First-principles data

We ran rSCAN on GeN4SiSn (Pm) (+4.5% isotropic strain within the (100) plane) and found that its calculated band gap Eg is 1.36 eV.
We ran PBE on Bi2TiAlO6 (Amm2) and found that its calculated band gap Eg is 0.00 eV.
When BaO6PbZr2 (Pm) is calculated with PBEsol, the calculated band gap Eg is 3.32 eV.
We ran PBEsol on a sheet of HfS2 (+0.75% biaxial strain in its plane) and found that its calculated band gap Eg is 1.19 eV.
When rhombohedral tetraaluminium tricarbide is calculated with HSE06@PBE, the calculated band gap Eg is 2.28 eV. When it is measured, the band gap is 3.0 eV (approximate value).
We ran PBE on ferroelectric orthorhombic hafnium(IV) oxide and found that its calculated band gap Eg is 4.29 eV. In experiments on HfO2 (amorphous), the band gap is 5.7 eV (electron energy loss spectroscopy).
When tin(IV) oxide (P42/nmc) is calculated with GW (G0W0 from PBE), the calculated band gap Eg is 2.08 eV. Experimentally, SnO2 (P42/mnm) has a band gap of 3.5 eV (approximate).
We ran HSEsol on zinc metatitanate (Pna21) (+3% equibiaxial strain in (001), other strain components zero) and found that its calculated band gap Eg is 4.41 eV. Experimentally, unstrained ZnTiO3 (R-3) has a band gap of 3.06 eV.
We ran GW (G0W0 from PBE) on rutile titanium(IV) oxide (P42/mnm) and found that its calculated band gap Eg is 3.09 eV. In experiments on it, the band gap is 3.0 eV (rutile).
When Cd3SeTe2 (P3m1) is calculated with B3PW91, the calculated band gap Eg is 1.26 eV.
We ran PBE on GeO4Si (I41md) (with the lattice vectors of SnSiO4) and found that its calculated band gap Eg is 0.86 eV.
When ScLuBiAlO6 (R3) (on the lattice of ScGaBiAlO6) is calculated with PBE, the calculated band gap Eg is 2.47 eV.
When a 2D sheet of GeHf2O6Sn (biaxially strained in plane by +1%) is calculated with PBE0@PBE, the calculated band gap Eg is 5.08 eV.
We ran GW (G0W0 from PBE) on CaH2O2 (P-3m1) (+4.5% isotropic strain within the (0001) plane) and found that its calculated band gap Eg is 6.44 eV.
We ran HSEsol on GeSc2TiO6 (R3) and found that its calculated band gap Eg is 2.68 eV.
We ran RPBE on rhombohedral germanium(II) telluride (-1.2% uniaxial deformation along [0001]) and found that its calculated band gap Eg is 0.65 eV. Experiment gives unstrained GeTe (R3m) an optical gap of 0.8 eV (crystalline, approximate absorption edge, probably Burstein-shifted above the true gap).
When lithium indate (I41/amd) (+1.2% isotropic strain within the (001) plane) is calculated with HSE06@PBE, the calculated band gap Eg is 3.10 eV. Experimentally, LiInO2 (I41/amd) has an optical gap of 4.0 eV (from a Tauc plot, at an unstated temperature, by diffuse reflectance, on a powder).
When rock-salt lanthanum monoarsenide (+1% uniaxial deformation along [111]) is calculated with WC, the calculated band gap Eg is 0.00 eV.
When LaO3RbZn (Imm2) (at 2 GPa) is calculated with PBEsol, the calculated band gap Eg is 1.31 eV.
We ran vdW-DF-cx on F4NaSc (R-3m) (+0.8% uniaxial deformation along [0001]) and found that its calculated band gap Eg is 6.14 eV.
When Cd2SeTe (R3m) (with the lattice vectors of Hg2SeTe) is calculated with r2SCAN0+SOC, the calculated band gap Eg is 1.54 eV.
We ran PBE on Ca2MgPbGe2 (P-4m2) (P-4m2 order with 67% unlike pairs) and found that its calculated band gap Eg is 0.00 eV.
When CsI6KPb2 (P4/mmm) is calculated with HSE06, the calculated band gap Eg is 1.86 eV.
We ran HSE06 on BaGeK2O4 (I-4) and found that its calculated band gap Eg is 4.39 eV.
We ran HSE06@PBE on Al8As10GaIn (Cm) (-2% isotropic strain within the (100) plane) and found that its calculated band gap Eg is 1.78 eV.
When AlB3N4 (Pmm2) is calculated with B3LYP, the calculated band gap Eg is 4.55 eV.
We ran AM05 on Co3Cu2 (C2/m) (+1.6% equibiaxial strain in (100), other strain components zero) and found that its calculated band gap Eg is 0.00 eV.
We ran LDA on Cd5S2SeTe2 (R3m) (-1.5% uniaxial deformation along [0001]) and found that its calculated band gap Eg is 0.00 eV.
We ran HSEsol on HfSnS4 (P-3m1) and found that its calculated band gap Eg is 1.64 eV.
When LaYAl2O6 (P4/mmm) is calculated with revPBE, the calculated band gap Eg is 3.24 eV.
We ran HSE06@PBE on HfGe2Si3N8 (C2) and found that its calculated band gap Eg is 3.33 eV.
We ran LDA on a 2D sheet of AlBrCuP and found that its calculated band gap Eg is 0.00 eV.